DFT results

* Bi1 Na3 [P$\bar{3}$c1, trigonal]: r2SCAN+D4 enthalpy of formation -0.49 eV/atom; vs measured: Bi1 Na3 (P63/mmc): formation enthalpy -190.5 kJ/mol, or -0.4936 eV/atom
* Pt1 Sc1 Ti1 [P$\bar{6}$2m, hexagonal]: rev-vdW-DF2 (remark: doubtful: it includes the strain energy of another functional's geometry) enthalpy of formation -0.88 eV/atom
* Co1 Te2 [C2/m, monoclinic]: r2SCAN meta-GGA enthalpy of formation -0.16 eV/atom; vs measured: Co1 Te2 (Pnnm): formation enthalpy -19.5 kcal/mol (measured at 603-723 K, corrected to 298 K with estimated heat capacity change, emf cell)
* Nb2 O11 W2 [R$\bar{3}$m, rhombohedral]: rVV10 enthalpy of formation -2.53 eV/atom
* H1 Hg1 I1 [P1, triclinic], 2D sheet, thickness 1 layer: PBEsol+D3 (remark: doubtful: it includes the strain energy of another functional's geometry) enthalpy of formation -0.25 eV/atom
* SrCaPd2P2 [Pmm2]: r2SCAN+SOC enthalpy of formation -1.11 eV/atom
* MoTe2 [P21/m]: OFR2 (remark: doubtful: it includes the strain energy of another functional's geometry) enthalpy of formation -0.29 eV/atom; vs measured: formation enthalpy -84 kJ/mol (powder, 298.15 K, quoted from O'Hare and Hope)
* Cd4 S2 Se1 Te1 [Amm2, orthorhombic]: r2SCAN meta-GGA enthalpy of formation -0.70 eV/atom
* Ir1 Ta8 [I4/mmm, tetragonal]: DFT (PBEsol) enthalpy of formation -0.19 eV/atom
* Ga1 Mg1 Ru1 [Amm2, orthorhombic]: DFT (PBEsol) enthalpy of formation -0.22 eV/atom
* Nb1 Ni2 Rh1 [Pmmn, orthorhombic]: SOGGA (remark: doubtful: it includes the strain energy of another functional's geometry) enthalpy of formation -0.40 eV/atom
* Al1 Co1 Ti2 [R3m, rhombohedral]: DFT-LDA (remark: doubtful: it includes the strain energy of another functional's geometry) enthalpy of formation -0.14 eV/atom
* O5 V1 W1 [P4/n, tetragonal]: r2SCAN meta-GGA (remark: doubtful: it includes the strain energy of another functional's geometry) enthalpy of formation -2.41 eV/atom
* Rh2B [Pnnm]: HSE06 hybrid DFT (remark: doubtful: it includes the strain energy of another functional's geometry) enthalpy of formation -0.38 eV/atom
* Hf1 Pd3 [R$\bar{3}$m, rhombohedral]: PET-MAD-S 1.6 (machine-learned potential) enthalpy of formation -0.87 eV/atom; vs measured: Hf1 Pd3 (P63/mmc): formation enthalpy -354 kJ/mol, or -0.9172 eV/atom (powder, direct synthesis calorimetry)
* B2 C2 Hf1 Sr1 [P$\bar{3}$m1, trigonal]: PET-MAD-S 1.6 (machine-learned potential) enthalpy of formation -0.22 eV/atom